Computed values

crystal; symmetry; system; theory; remark; result; lab value
MoP; P-6m2; at 10 GPa; rSCAN; -; mean atomic volume 13.8 A^3/atom; MoP (P-6m2) at ambient pressure: volume = 14.35 Å³/atom (diffraction)
GeSi2O6; #21; +1.5% uniaxial strain along [010]; GGA-PBEsol; -; effective mass of electrons 0.54 m₀; -
In3B2P2As3; #160; -; MACE-MPA-0 (machine-learned potential); -; formation energy 0.14 eV per atom; -
Sc2BiO4Br; #123; -; MACE-MPA-0 (machine-learned potential); -; formation energy -2.55 eV per atom; -
WMo; #65; +1.6% uniaxial strain along [001]; GGA-PBE; -; "lattice constant a 3.161 Å; lattice parameter b 4.463 Å; c 4.554 Å; ρ_calc 14.46 g/cc; mean nearest-neighbor separation 2.735 Å; shortest Mo–neighbor distance in the first coordination shell 2.735 Å"; -
Co3PtSi4; #146; -; LDA; -; average DOS within approximately ±0.2 eV of the Fermi level 0.439 states/eV per atom; -
SiGe; #187; -1.5% biaxial strain in the (10-10) plane, other dimensions held; r²SCAN; -; "mean nearest-neighbor separation 2.354 Å; shortest Si–neighbor distance in the first coordination shell 2.337 Å; longest Si bond length in the first coordination shell 2.381 Å"; -
MgZnO2; P3m1; +1.5% biaxial strain in the (0001) plane, other dimensions held; GGA-PBE; -; calculated band gap Eg 1.76 eV; MgZnO2 (alloy, P63mc): band gap = 4.5 eV (film)
InGaSe2; #123; -; GGA-PBEsol; without LO-TO splitting; highest-frequency Γ mode without LO–TO splitting 166 1/cm; -
PbCdO2; P4/nmm; -; rev-vdW-DF2; -; "ρ_calc 8.431 g/cc; mean nearest-neighbor separation 2.271 Å; lattice constant a 4.153 Å; c 8.032 Å; mean Cd-site bond distance (CN = 4) 2.237 Å"; -
cristobalite-type boron phosphate; #82; -; GW (G0W0@PBE); -; calculated band gap Eg 10.31 eV; -
CoPt3Si4; #6; -; SevenNet-l3i5 (machine-learned potential); -; mean atomic volume 14.4 A^3/atom; -